{"formula": "BiCd2O2(PO4)", "sg": "Cmc21", "xc": "r2SCAN shifted to the HSE06 gap", "real part of the refractive index for E ∥ a at 589 nm": 1.99, "refractive index n along [010] at λ = 589 nm": 1.95, "refractive index nc at 589 nm": 2.03}
{"formula": "Fe3CrV4O16", "sg": "C2", "xc": "r2SCAN+U shifted to the HSE06 gap", "refractive index at 589 nm at 31° to the c axis": 2.29, "refractive index n along [010] at λ = 589 nm": 2.35, "refractive index at 589 nm in a direction 48° from the a axis": 2.38}
{"formula": "orthorhombic C₂H₃N₃O₅SZn₂", "sg": "Pnma", "xc": "r2SCAN+rVV10 shifted to the HSE06 gap", "real part of the refractive index for E ∥ a at 589 nm": 1.61, "refractive index n along [010] at λ = 589 nm": 1.72, "refractive index nc at 589 nm": 1.73}
{"formula": "tetragonal Fe1 Nb1 O6 Ta1", "sg": "P4₂nm", "xc": "r2SCAN+U shifted to the HSE06 gap", "refractive index perpendicular to the c axis at 589 nm": 2.43, "refractive index nc at 589 nm": 2.57}
{"formula": "tetragonal Cs3 Pa1 Se8", "sg": "I4̄2m", "xc": "r2SCAN+rVV10 shifted to the HSE06 gap", "refractive index perpendicular to the c axis at 589 nm": 2.45, "refractive index nc at 589 nm": 2.75}
{"formula": "alpha-PbSnF₄", "sg": "P4/nmm", "xc": "r2SCAN+rVV10 shifted to the HSE06 gap", "refractive index perpendicular to the c axis at 589 nm": 2.02, "refractive index nc at 589 nm": 1.92}
{"formula": "post-perovskite NaZnF₃", "xc": "r2SCAN shifted to the HSE06 gap", "real part of the refractive index for E ∥ a at 589 nm": 1.46, "refractive index n along [010] at λ = 589 nm": 1.45, "refractive index nc at 589 nm": 1.45, "lab value": "NaZnF3 (Pnma): refractive index = 1.44 (powder, at 589 nm, grain immersion in white light)"}
{"formula": "monoclinic Ge1 O5 Pu1 Sr1", "sg": "C2/c", "xc": "r2SCAN shifted to the HSE06 gap", "refractive index at 589 nm nearly normal to the bc plane": 1.81, "refractive index n along [010] at λ = 589 nm": 1.83, "refractive index at 589 nm at 8° to the c axis": 2.07}
{"formula": "monoclinic F5 Mg1 Tl1", "sg": "C2/c", "xc": "r2SCAN shifted to the HSE06 gap", "refractive index n along [010] at λ = 589 nm": 1.51, "refractive index at 589 nm at 8° to the c axis": 1.52, "refractive index at 589 nm nearly normal to the bc plane": 1.55}
{"formula": "monoclinic Ac1 Cs2 Sc1 Se4", "sg": "P2/m", "xc": "r2SCAN+rVV10 shifted to the HSE06 gap", "n(589 nm, E ⊥ ab)": 2.38, "refractive index n along [010] at λ = 589 nm": 2.51, "real part of the refractive index for E ∥ a at 589 nm": 2.54}
{"formula": "monoclinic K3 Si1 Te3", "sg": "C2/m", "xc": "r2SCAN+rVV10 shifted to the HSE06 gap", "refractive index at 589 nm at 53° to the c axis": 2.31, "refractive index n along [010] at λ = 589 nm": 2.42, "refractive index at 589 nm in a direction 26° from the a axis": 2.46}
{"formula": "monoclinic C₁₈H₁₅BrO₃", "sg": "P2₁", "xc": "r2SCAN+rVV10 shifted to the HSE06 gap", "refractive index at 589 nm at 43° to the c axis": 1.76, "refractive index n along [010] at λ = 589 nm": 1.83, "refractive index at 589 nm in a direction 32° from the a axis": 1.89}
{"formula": "monoclinic Cl2 Se2 U1", "sg": "C2/m", "xc": "r2SCAN+rVV10 shifted to the HSE06 gap", "refractive index at 589 nm at 41° to the c axis": 2.49, "refractive index n along [010] at λ = 589 nm": 2.74, "refractive index at 589 nm in a direction 19° from the a axis": 2.79}
{"formula": "KPb2InBr6", "sg": "R3", "xc": "r2SCAN+rVV10 shifted to the HSE06 gap", "refractive index perpendicular to the c axis at 589 nm": 2.24, "refractive index nc at 589 nm": 2.18}
{"formula": "triclinic Cu6 F11 O1", "sg": "P1", "xc": "r2SCAN shifted to the HSE06 gap", "refractive index at 589 nm at 39° to the c axis": 2.15, "refractive index at 589 nm at 51° to the c axis": 2.46, "refractive index at 589 nm for light polarized at 52° to b": 2.73}
{"formula": "monoclinic As2 Cl1 O10 Tb5", "sg": "C2/m", "xc": "r2SCAN shifted to the HSE06 gap", "refractive index at 589 nm at 5° to the c axis": 1.99, "refractive index n along [010] at λ = 589 nm": 2.06, "refractive index at 589 nm nearly normal to the bc plane": 2.07}